Benchmark for BaMgC2O6 (R-3m)

### Lattice constant c
| source | value | notes |
|---|---|---|
| PBE | 16.87 Å | calculated |
| PBEsol | 16.44 Å | calculated |
| r2SCAN | 16.5 Å | calculated |
| lab | 16.752 Å | X-ray diffraction |
| lab | 16.77 Å | diffraction |

### Lattice constant a
| source | value | notes |
|---|---|---|
| PBE | 5.079 Å | calculated |
| PBEsol | 5.029 Å | calculated |
| r2SCAN | 5.038 Å | calculated |
| lab | 5.022 Å | X-ray diffraction |

### Formation energy
| source | value | notes |
|---|---|---|
| MACE-MPA-0 (machine-learned potential) | -2.329 eV/atom | calculated |
| HSE06 | -2.238 eV/atom | calculated |
| PBEsol+D3(BJ) | -2.299 eV/atom | calculated |
| r2SCAN+rVV10 | -2.376 eV/atom | calculated |
| LAK | -2.408 eV/atom | calculated |
| PBEsol | -2.253 eV/atom | calculated |
| r2SCAN | -2.328 eV/atom | calculated |
| PBE | -2.152 eV/atom | calculated |
| lab | -2351 kJ/mol, or -2.437 eV/atom | formation enthalpy, powder, 298.15 K, temperature dependence of the solubility product |